First-principles data

- trigonal CsPbO6I (No. 149), at 5 GPa: revPBE0 computed band gap 4.06 eV
- tetragonal Al5P2AsN2 (No. 119): DD-PBE0 computed band gap 1.92 eV
- monoclinic Sn2SSe3 (No. 5): HSE computed band gap 2.36 eV
- rhombohedral MgPb2Sn2Se5 (No. 160): vdW-DF computed band gap 0.45 eV
- orthorhombic BaHg2 (No. 74), on the lattice of BaIn2: HSE computed band gap 0.00 eV
- monoclinic Si4GeSn3 (No. 8): HSE (remark: doubtful) computed band gap 0.30 eV
- trigonal B3PAsSb (No. 156), -2.25% biaxial strain in the (0001) plane, other dimensions held: MS-B86bl computed band gap 0.37 eV
- orthorhombic BaMg2O3 (No. 71), +1.6% biaxial strain in the (100) plane, other dimensions held: HSE computed band gap 4.72 eV
- ZnS (P63mc), at 10 GPa: PBEsol+D3(BJ) computed band gap 2.46 eV; vs measured: ZnS (phase not stated) at ambient pressure: band gap = 3.54 eV (298 K)
- Sc3GaN4 (Pmmm), +2.4% biaxial strain in the (010) plane, other dimensions held: GGA-PBEsol computed band gap 0.47 eV
- LaFeF6 (Fm-3m), -1.6% biaxial strain in the (110) plane: CAM-B3LYP computed band gap 8.45 eV
- InGaAlP3 (P3m1), +0.5% biaxial strain in the (0001) plane: DD-RSH-CAM computed band gap 1.93 eV
- RhPdO2 (R-3m): r2SCAN+rVV10 computed band gap 0.00 eV; vs measured: band gap = 0 eV (metallic, no gap)
- orthorhombic MgIrZn (No. 38): r²SCAN computed band gap 0.00 eV
- VPt (P4/mmm), -2% uniaxial strain along [001]: HSE computed band gap 0.00 eV
- orthorhombic Al2PAsO8 (No. 65), +2.4% shear strain between [001] and [100]: DD-r2SCANH computed band gap 5.73 eV
- zinc-blende boron monophosphide (No. 216): HSE computed band gap 1.97 eV; vs measured: band gap = 2.1 eV
- orthorhombic Sn3Si6C (No. 44), at 4 GPa: vdW-DF2 computed band gap 0.00 eV
- CaN6 (Fddd): GLLB-SC computed band gap 5.80 eV
- rhombohedral Zn5SSe4 (No. 160), +1.2% biaxial strain in the (11-20) plane: HSE computed band gap 2.39 eV; vs measured: ZnS0.2Se0.8 (P63mc): band gap = 2.84 eV (nanostructure, UV-vis absorption edge)
- spinel cadmium aluminum oxide: vdW-DF2 computed band gap 2.51 eV
- orthorhombic ZrTi5O2 (No. 44): HSE computed band gap 0.00 eV
- orthorhombic PbSi3CGe3 (No. 38), +1.5% biaxial strain in the (010) plane: TPSS computed band gap 0.00 eV
- trigonal BaSrAl3GaO8 (No. 143): DSH computed band gap 7.72 eV
- Al7P2As3Sb2 (R3m): r²SCAN computed band gap 0.63 eV
- scheelite-type calcium molybdenum oxide (No. 88), +1% uniaxial strain along [001]: LDA computed band gap 3.24 eV; vs measured: unstrained CaMoO4 (I41/a): band gap = 3.87 eV (powder, optical band gap)
- CdTe (cadmium(II) telluride), +3% uniaxial strain along [110]: HSE computed band gap 1.41 eV; vs measured: unstrained CdTe (cubic, F-43m): band gap = 1.44 eV (direct)
- monoclinic Pt6CdAg3 (No. 6): HSE computed band gap 0.00 eV
- tetragonal ZrNb5C6 (No. 123): HSE12 computed band gap 0.00 eV
- hexagonal LiGeN (No. 186): LDA computed band gap 1.48 eV
- cubic Ra2ZnSO6 (No. 225): HISS (remark: doubtful) computed band gap 2.29 eV
- BaAg2GaGe (I4mm): r2SCAN+SOC computed band gap 0.00 eV